Simulation summary

B3LYP predicts that malayaite (CaSnSiO5) has a calculated minimum direct energy gap of 5.49 eV. DFT-r2SCAN gives tetragonal LaC2 (I4/mmm) a V/N of 17 Å³/atom. Experiment gives it a volume of 16.95 Å³/atom (diffraction). rev-vdW-DF2 predicts that cubic indium oxide has an a-axis length of 10.222 Å. When In2O3 (Ia-3) is measured, a = 10.118 Å (bcc cubic). DD-r2SCANH with spin-orbit coupling predicts that CsCl-type cesium bromide (Pm-3m) (structure from r2SCAN with the rVV10 vdW correction) has a calculated energy gap of 7.3 eV. Experiment gives CsBr (Pm-3m) a band gap of 7.3 eV.